Calculated properties

Q: What does PBE give for cubic YSn3(111) surface (d_slab = 5.4 Å)?
A: The work function is 3.92 eV.

Q: What does r2SCAN+D3(BJ) give for a sheet of gamma-InSe (R3m) (2L)?
A: The electron affinity is 4.49 eV.
Measurements on InSe (layered, R3m) find an electron affinity of 4.45 eV (few layers).

Q: What does PBE give for a S-for-C substitution in ordered Ti2In0.5Al0.5C (P-6m2) (substitution level 1/8)?
A: The density of states within about 0.4 eV of the Fermi level is 0.422 states/eV per atom.

Q: What does vdW-DF-cx give for the (010) surface of monoclinic HfO2 (P21/c) (10.3 Å film)?
A: The ionization energy is 3.65 eV.

Q: What does r2SCAN give for MgCdO2 (P-4m2)?
A: The computed band gap is 1.53 eV.

Task: estimate the PET-OMAD-S (machine-learned potential) result for an Al-for-Si substitution (site 1 of 2) in 4H-SiC (substitution level 1/16).
Answer: substitution energy 1.52 eV

Task: estimate the MACE-MPA-0 (machine-learned potential) result for a neutral Hf-on-Ti antisite (site 1 of 2) in ordered Hf0.25Ti0.75O2 (C2/m) (36 atoms per supercell, pure elements as reference).
Answer: defect formation energy -1.50 eV

Task: estimate the PBEsol+U result for the barium gallium vanadium oxide Ba2GaVO6 (Fm-3m).
Answer: mean electron mass 1.63 m_e

Task: estimate the PBEsol result for ordered Hf0.5Zr0.5Si0.5Ge0.5 (Pmn21).
Answer: lattice constant a 3.820 Å, lattice constant b 6.938 Å, lattice constant c 5.285 Å, density 8.783 g/cm³, mean distance to the nearest neighbour 2.621 Å and mean distance from Zr to its 7 nearest neighbours 2.785 Å

Q: What does PW91 give for an Al-for-Ir substitution in iridium oxide IrO2 (P42/mnm) (substitution level 1/8)?
A: The density of states within about 0.4 eV of the Fermi level is 0.443 states/eV per atom.

Q: What does PW91 give for a neutral Si monovacancy (site 4 of 4) in ordered Zr0.5Ti0.5Si2 (Amm2) (30 atoms per supercell, pure elements as reference) (remark: doubtful: it includes the strain energy of another functional's geometry)?
A: The defect formation energy is 1.32 eV.

Task: estimate the PBEsol result for K2TlLi3I3Br3 (Cm).
Answer: mean distance from Tl to its 6 nearest neighbours 3.329 Å and mean distance from K to its 6 nearest neighbours 3.321 Å

Q: What does PBE+D3(BJ) give for a neutral Ga interstitial in Ga2TeSe (P63mc) (32-atom cell, from the pure elements) (remark: doubtful)?
A: The defect formation energy is 0.96 eV.

Q: What does RPBE give for GeSiO4 (P-421m)?
A: The computed widest gap near the Fermi level is 2.853 eV and the computed gap between filled and empty levels is 2.853 eV.

Task: estimate the PBEsol result for the (001) surface of IrCoSi2 (P21) (9.2 Å film).
Answer: surface energy 1.83 J/m2

Task: estimate the PBEsol result for a neutral Sb monovacancy in anti-Th3P4-type La4Sb3 (supercell of 28 atoms).
Answer: mean outward shift of the defect site's first shell of neighbours 0.033 Å and largest shift of a host atom 0.090 Å

Q: What does PW91 give for ordered FeNiAs0.5P0.5(11-20) surface (R-3m) (d_slab = 7.4 Å)?
A: The net moment is 0.48 μB/atom.

Task: estimate the PW91 result for the (100) surface plane of cobalt zirconium silicide Co2ZrSi2 (I4/mmm) (d_slab = 7.4 Å) (remark: doubtful: it includes the strain energy of another functional's geometry).
Answer: surface energy 2.54 J/m2

Task: estimate the HSE06@PBE result for ordered In0.5Ga0.25Al0.25As0.75P0.25 (Cm).
Answer: computed band gap 1.22 eV

Q: What does HSE06@PBE give for the lead selenide PbSe (Cmcm)?
A: The computed band gap is 1.14 eV.
In experiments on PbSe (halite, Fm-3m), the band gap is 0.27 eV.

Task: estimate the PBE result for Cu3Au-type Ni3In(111) surface (d_slab = 6.5 Å).
Answer: density of states within about 0.2 eV of the Fermi level 1.198 states/eV per atom, spin polarisation near the Fermi level -57.13 % and largest spin moment on one atom 0.403 μB

Q: What does PET-OMat-S (machine-learned potential) give for ordered Ga0.25Al0.75As0.25Sb0.75 (R3m)?
A: The energy of formation is -0.20 eV/atom.

Q: What does SevenNet-l3i5+D3(BJ) (machine-learned potential) give for a neutral O vacancy in CdO (P42/mnm) (32-atom cell, O-rich)?
A: The defect formation energy is 2.70 eV.

Task: estimate the HSE06 result for TiBiFeRuO6 (R3).
Answer: net moment 0.50 μB/atom

Q: What does PBE give for the lithium silver copper chloride LiAg2Cu2Cl5 (Cm)?
A: The computed band gap is 0.85 eV.

Q: What does PBEsol give for ordered Cd0.6Hg0.4Te(100) surface (I-4m2) (d_slab = 4.6 Å)?
A: The ionization energy is 5.20 eV.

Task: estimate the LDA result for a Sb-for-S substitution (site 1 of 2) in ordered InSe0.5S0.5 (R3m) (substitution level 1/8).
Answer: substitution energy 2.13 eV

Q: What does HSEsol give for the (111) surface plane of strontiofluorite (SrF2) (d_slab = 16.6 Å)?
A: The ionization energy is 9.41 eV.
As measured, SrF2 (Fm-3m) has an ionisation energy of 10.96 eV (printed as work function, counted from valence band top).

Q: What does vdW-DF-cx give for GeSb2SeTe3 (R3m) (remark: without LO-TO splitting)?
A: The top optical phonon is 181 cm-1.

Task: estimate the HSE06 result for Al substituting for Sc in LuSc2F9 (Cmmm) (1 in 4).
Answer: computed widest gap near the Fermi level 8.875 eV and computed gap between filled and empty levels 8.875 eV

Q: What does r2SCAN give for a Ga-for-Zn substitution in ordered ZnSe0.25S0.75 (P-43m) (substitution level 1/16)?
A: The net spin moment of the cell is 0.926 μB and the largest spin moment on one atom is 0.202 μB.

Task: estimate the PBEsol result for N substituting for O (site 3 of 6) in HfWO5 (Pmm2) (5% N).
Answer: lattice constant a 3.848 Å, lattice constant b 13.13 Å, lattice constant c 3.925 Å, mean distance from the doped site to its nearest neighbour 1.743 Å and change in volume per atom 1.025 %